Na3Tm2ScO6 (C2/m) by HSE06 (remark: 4f levels left out) -> calculated energy gap 6.14 eV
Zr<sub>2</sub>ON<sub>2</sub> (P1) by HSE06 -> calculated energy gap 2.83 eV
Ca3Sb2F (Pnma) by HSE06 -> calculated energy gap 0.00 eV
RaCoPoO<sub>6</sub> (C2) by HSE06 -> calculated energy gap 3.05 eV
lead oxide Pb<sub>3</sub>O<sub>4</sub> (P4<sub>2</sub>/mbc) by GW (G0W0 from r2SCAN) -> calculated energy gap 2.51 eV; vs experiment: band gap 2.14 eV (red lead)
Bi<sub>3</sub>SbO<sub>7</sub> (P-1) by HSE06 -> calculated energy gap 3.53 eV; vs experiment: band gap 2.71 eV (powder, UV-vis diffuse reflectance)
Ni<sub>2</sub>GeS<sub>3</sub> (Cc) by HSE06 -> calculated energy gap 0.48 eV
strontium nickel zinc arsenide Sr<sub>2</sub>Ni<sub>3</sub>ZnAs<sub>4</sub> (P-4m2) by HSE06 -> calculated energy gap 0.00 eV
potassium silver zinc chloride KAgZn<sub>2</sub>Cl<sub>6</sub> (C2/c) by HSE06 -> calculated energy gap 4.30 eV
Ni<sub>2</sub>ScSbO<sub>6</sub> (R3) by HSE06 -> calculated energy gap 4.46 eV
lithium silver neptunium oxide LiAgNpO<sub>5</sub> (C2/c) by HSE06 -> calculated energy gap 1.46 eV
cesium neptunium sulfide CsNpS<sub>3</sub> (Pm-3m) by HSE06 -> calculated energy gap 0.00 eV
rubidium beryllium arsenide Rb<sub>4</sub>BeAs<sub>2</sub> (R-3m) by HSE06 -> calculated energy gap 1.44 eV
lanthanum manganese oxide LaMn<sub>2</sub>O<sub>5</sub> (Pbam) by HSE06 -> calculated energy gap 3.17 eV
potassium thallium gallium fluoride K<sub>2</sub>TlGa<sub>3</sub>F<sub>12</sub> (R-3m) by HSE06 -> calculated energy gap 5.85 eV
Sc<sub>2</sub>SeS<sub>2</sub> (Immm) by GW (G0W0 from r2SCAN) -> calculated energy gap 2.58 eV